RhRu3 [P-6m2] | MACE-MPA-0 (machine-learned potential) | lowest optical phonon at the zone centre (negative if imaginary): 126.8 cm⁻¹
LiIS3 [P63] | PBEsol+D3 | volume: 31.2 Å³/atom
CaSn2Ge2 [P-3m1] | PBE+D3(BJ) | volume: 25.6 Å³/atom
AuCu3-type YIn3, P = 8 GPa | DFT-LDA (remark: doubtful) | mean Fermi velocity: 6.781 10⁵ m/s
B2 SiOs | r²SCAN | density of states within about 0.2 eV of the Fermi level: 0.115 states/eV per atom | Drude plasma energy (mean over directions): 6.202 eV | resistivity times mean free path, ρλ (mean over directions): 16.06 10⁻¹⁶ Ω m²
AlB3N4 [P-43m] | GGA-PBEsol | density: 3.439 g/cm³ | mean distance to the nearest neighbour: 1.637 Å | lattice constant a: 3.820 Å | mean distance from the Al site to its 4 nearest neighbours: 1.779 Å
yttrium indium nitride (Y2InN3) [P-3m1] | SCAN | theoretical band gap: 1.72 eV
indium gallium phosphide (InGaP2) [R-3m] | GGA-PBE | volume: 19.6 Å³/atom
wurtzite boron phosphide [P63mc] | DFT-LDA | electron effective mass: 0.34 m_e [measured: BP (zincblende, F-43m): electron mass = 0.67 m_e (300 K)]
GaInBP3 [P3m1] | LAK | electron effective mass: 0.21 m_e
calcium oxide (CaO), P = 4 GPa | GGA-PBEsol | lattice constant a: 4.718 Å | density: 3.548 g/cm³ | mean distance to the nearest neighbour: 2.359 Å | shortest distance from O to its first shell of neighbours: 2.359 Å | longest distance from O to its first shell of neighbours: 2.359 Å | change in volume: -3.162 % [measured: CaO (Fm-3m) at ambient pressure: a = 4.81 Å (powder, X-ray diffraction), density = 3.32 g/cm³ (293 K, approximate)]
D022 tantalum trialuminide | PBE+rVV10L | resistivity times mean free path, ρλ (in the basal plane): 55.69 10⁻¹⁶ Ω m² | resistivity times mean free path, ρλ (along c): 38.17 10⁻¹⁶ Ω m²